First-principles data

When MgBe3Po4 (space group P-43m) is calculated with BEEF-vdW, the average volume per atom is 28.9 Å3/atom. We ran DFT (PBEsol) on NaZnGa2 (space group No. 63) and found that its average volume per atom is 18.3 Å3/atom. When VRh8 (space group No. 139) is calculated with PET-OMAD-S (machine-learned potential), the average volume per atom is 13.3 Å3/atom. When Ba2NiAg3Si2 (space group No. 156) (external pressure of 4 GPa) is calculated with HSEsol+SOC, the average volume per atom is 21.8 Å3/atom. When BaHfS4 (space group No. 15) is calculated with hybrid DFT (HSE06), the average volume per atom is 29.8 Å3/atom. We ran DFT (PBEsol) on Ba2Ag4Sn3Pb (space group No. 115) and found that its average volume per atom is 26.3 Å3/atom. We ran hybrid DFT (HSE06) on MgCd6ZnS8 (space group No. 111) (external pressure of 2 GPa) and found that its average volume per atom is 23.6 Å3/atom. When RuAl2 (space group I4/mmm) (+1% uniaxial strain along [110]) is calculated with DFT (r2SCAN), the average volume per atom is 13.8 Å3/atom. When Sr4PbS5 (space group I4/m) is calculated with hybrid DFT (HSE06), the average volume per atom is 27.4 Å3/atom. We ran hybrid DFT (HSE06) on La3CuSnS7 (space group No. 173) and found that its average volume per atom is 23.5 Å3/atom. We ran DFT (PBEsol) on BiSbSe3 (space group No. 11) and found that its average volume per atom is 29.3 Å3/atom. We ran SevenNet-l3i5 (machine-learned potential) on Na2Li2RhO4 (space group C2/m) and found that its average volume per atom is 11.5 Å3/atom. When ordered Cd0.25Hg0.75S (space group No. 42) is calculated with Stillinger-Weber (force field), the average volume per atom is 25.1 Å3/atom. When NaNdO2 (space group No. 166) (external pressure of 3 GPa) is calculated with MACE-MPA-0 (machine-learned potential), the average volume per atom is 15.3 Å3/atom. When MgVBr6 (space group No. 148) (+3% (0001) biaxial strain) is calculated with DFT (PBEsol), the average volume per atom is 26.4 Å3/atom. We ran DFT (r2SCAN) on Ca2Co2Cu (space group No. 71) (remark: doubtful: the cell isn't fully relaxed) and found that its average volume per atom is 19.2 Å3/atom. We ran SOGGA11 on InTlF6 (space group No. 148) (remark: doubtful: it relaxed to a cell whose proportions differ from the given one's by over 8%) and found that its average volume per atom is 18.7 Å3/atom. When TiV2Mo (space group No. 225) is calculated with MS0, the average volume per atom is 14.6 Å3/atom. We ran DFT (r2SCAN) on Sc2VAsO8 (space group No. 38) (+0.75% (001) biaxial strain) and found that its average volume per atom is 13.1 Å3/atom. When Ru3ZnSn2 (space group No. 123) (external pressure of 9 GPa) is calculated with SOGGA11, the average volume per atom is 15.3 Å3/atom. When Ni6HfGe4 (space group No. 187) is calculated with PET-OMat-S (machine-learned potential), the average volume per atom is 13.3 Å3/atom. In the lab, MnC4N6 (Pnnm) shows a volume of 15.27 Å³/atom (123 K, diffraction). We ran DFT (r2SCAN) on MnC4N6 (Mn(dca)2) (space group No. 136) (remark: not the ground state) and found that its average volume per atom is 16.4 Å3/atom. Experiment gives Bi2WO6 (C2/m) a volume of 14.40 Å³/atom (diffraction). We ran PET-OMat-S+D3(BJ) (machine-learned potential) on Bi2WO6 (bismuth tungsten oxide) (space group No. 12) and found that its average volume per atom is 14.1 Å3/atom. When TaZrSTe3 (space group P3m1) is calculated with rVV10, the average volume per atom is 27.4 Å3/atom. When Ta2NbMo3 (space group No. 139) (I4/mmm chemical order, 56% hetero-pairs) is calculated with DFT (PBEsol), the average volume per atom is 16.3 Å3/atom. When NbNi3 (Pmmn) is measured, the volume is 12.44 Å³/atom (diffraction). We ran PET-OMat-S (machine-learned potential) on NbNi3 (space group No. 194) and found that its average volume per atom is 12.4 Å3/atom. When Pd2Co3Pt2Ni (space group I-4m2) (-1.5% biaxial strain in the (100) plane) is calculated with PET-OMat-S (machine-learned potential), the average volume per atom is 13.1 Å3/atom. When Mg3LaZr2 (space group P4/mmm) is calculated with SevenNet-l3i5 (machine-learned potential), the average volume per atom is 24.7 Å3/atom. As measured, Bi2Se2Te (R-3m) has a volume of 29.43 Å³/atom (diffraction). We ran DFT (r2SCAN) on Bi2Se2Te (space group No. 139) and found that its average volume per atom is 30.7 Å3/atom. We ran DFT (LDA) on Na3Ga (space group P4/mmm) and found that its average volume per atom is 26.6 Å3/atom. We ran DFT (PBEsol) on Sn3As2Se3Te3 (space group No. 12) and found that its average volume per atom is 26.6 Å3/atom. When VCr2GaB4 (space group No. 47) is calculated with DFT (r2SCAN), the average volume per atom is 8.7 Å3/atom.